Crystal & Symmetry & Method & Result & observed \\
\hline
Th4Pa3Rh3 & P63mc & DFT (r2SCAN) & density 12.41 g/cm³; cohesive energy 6.39 eV/atom; states at Fermi level 1.217 per eV per atom & - \\
rhombohedral Fe$_2$Co$_2$Ge & R$\bar{3}$m & DFT (r2SCAN) & lead of parallel spins with both orders on one structure 149.1 meV per magnetic atom; change of the lead of parallel spins for each 1% more volume -1.98 meV per magnetic atom; excess volume of parallel spins over the opposed order -1.18 %; size of the moments with parallel spins over that in the opposed order 0.99 & - \\
thortveitite-type manganese pyrovanadate & - & DFT (r2SCAN) & volume 12 Å³/atom & volume = 12.85 Å³/atom (diffraction) \\
monoclinic P$_2$SeS & Cc & r2SCAN+D4 & formation energy -0.1 eV/atom & - \\